DFT results

Compound & Space group & Case & Method & Result & measured \\
\hline
hexagonal CdS & - & - & HSEsol & unit cell dimension a 4.122 Å; length of lattice vector c 6.693 Å & a = 4.136, c = 6.714 Å (hexagonal, 300 K) \\
chalcopyrite ZnSnAs2 & I-42d & on the r2SCAN+rVV10 structure & G0W0@r²SCAN & computed band gap Eg 0.70 eV & band gap 0.7 eV \\
EuP2Zn2 & P-3m1 & - & r²SCANh & net spin moment 1.40 μB/atom & saturation moment per atom 1.4 μB (trigonal anti-La2O3 (CaAl2Si2) type, single crystal, in a saturating field, magnetisation versus field) \\
ZrW2O8 & P213 & - & DFT-PBE & enthalpy of formation -2.51 eV/atom & - \\
H-phase CSTi2 & - & - & vdW-DF-cx & elastic stiffness constant C33 375 GPa; elastic stiffness constant C44 177 GPa; elastic stiffness constant C66 124 GPa & - \\
NaCl-type BaS & - & - & HSEsol & K0 48 GPa & bulk modulus 55.1 GPa (diamond-anvil powder XRD) \\
rock-salt BrK & Fm-3m & - & DFT-PBEsol & highest Γ-point phonon frequency including LO-TO splitting 159 1/cm; long-wavelength LO phonon frequency ωLO 159 1/cm & zone-centre LO phonon 165 cm⁻¹ (infrared reflectivity oscillator fit) \\
PdSe & P4_2/mbc & - & DFT (LDA) & unit cell dimension a 11.474 Å; length of lattice vector c 6.934 Å & a = 11.565, c = 6.998 Å (153 K, diffraction) \\
C2MgNa2O6 & R-3 & - & DFT (LDA) & K0 85 GPa & bulk modulus 68.6 GPa (single crystal, synchrotron single-crystal XRD in a diamond-anvil cell) \\
Ge3Mo5 & P6_3/mcm & - & HSEsol & average volume per atom 14.8 Å³/atom & - \\
Au2Hf & I4/mmm & - & DFT-PBE & unit cell dimension a 3.576 Å; length of lattice vector c 8.780 Å & a = 3.527, c = 8.663 Å (MoSi2 type) \\
B4Mn & P2_1/c & - & vdW-DF2 & polycrystalline shear modulus G 219 GPa; isotropic Young's modulus 502 GPa; ν_iso 0.149; elastic stiffness constant C11 463 GPa; elastic stiffness constant C12 72.5 GPa; elastic stiffness constant C13 73.8 GPa & - \\